{"compound": "ordered GaTe0.5Se0.5", "space_group": "Ima2, #46", "experimental value": "GaTe0.5Se0.5 (alloy, monoclinic, C2/m): band gap 1.8 eV (nanostructure, photoluminescence)", "method": "HSE06", "calculated energy gap [eV]": 0.22}
{"compound": "As2BaSb", "space_group": "C2/m, #12", "system": "under 4 GPa", "method": "r2SCAN+D3(BJ)", "calculated energy gap [eV]": 0.00}
{"compound": "GaBN2", "space_group": "P-4m2", "method": "HSE06", "calculated energy gap [eV]": 4.46}
{"compound": "Ca2GeSe4", "space_group": "Cmmm, #65", "method": "HSE06", "calculated energy gap [eV]": 0.44}
{"compound": "ZnTe", "space_group": "P6422", "system": "-2.4% biaxial strain in the (11-20) plane", "experimental value": "unstrained ZnTe (cubic, F-43m): band gap 2.26 eV (300 K)", "method": "GW (G0W0@r2SCAN)", "calculated energy gap [eV]": 1.36}
{"compound": "Ba2TiSnO6", "space_group": "P4/mmm", "system": "+1.5% uniaxial strain along [001], other dimensions held", "method": "r2SCAN", "calculated energy gap [eV]": 2.20}
{"compound": "ZrTiB2", "space_group": "P21/c", "system": "on the lattice of TiVB2", "method": "PBEsol", "calculated energy gap [eV]": 0.00}
{"compound": "H2KO3PSe", "space_group": "Cm, #8", "method": "PBE0@PBE", "calculated energy gap [eV]": 5.92}